CaAu₂ (Imma) | DFT-r2SCAN | density 10.74 g/cm³ | mean distance to the nearest neighbour 2.869 Å | lattice constant a 4.622 Å | lattice constant b 7.076 Å | mean distance from the Au site to its 4 nearest neighbours 2.786 Å [experimental value: a = 4.6, b = 7.085, c = 8.055 Å (diffraction, on the paper's own axes)]
NiAu₃ (P4/mmm) | revTPSS | volume 15 Å³ per atom
SrCaI₂Br₂ (P-1) | DFT-PBEsol (remark: without LO-TO splitting) | highest zone-center phonon frequency 178 cm⁻¹
Fr2MoCuI6 (Fm-3m) | BEEF-vdW (remark: not the ground state) | net magnetic moment 0.3 μB per atom
WTe₂ (tungsten telluride) (R3m), ε_biax = +3% in the (0001) plane | DD-RSH-CAM | calculated band gap 0.8 eV [experimental value: WTe2 (1T', 6-layer polytype): band gap = 0.06 eV (quantum spin Hall monolayer on bilayer graphene/6H-SiC, scanning tunneling spectroscopy)]
AuAl (Pm-3m), on the lattice of PdAl | DFT-PBEsol | density of states within about 0.2 eV of the Fermi level 0.278 states/eV per atom | mean Fermi velocity 10.98 10⁵ m/s
ScInS₃ (R3c), fixed ScBiS₃ cell | DFT-r2SCAN (remark: without LO-TO splitting) | highest zone-center phonon frequency 301 cm⁻¹
C49 hafnium disilicide (Cmcm) | DFT-r2SCAN | volume 16 Å³ per atom [experimental value: volume = 16.23 Å³/atom (diffraction)]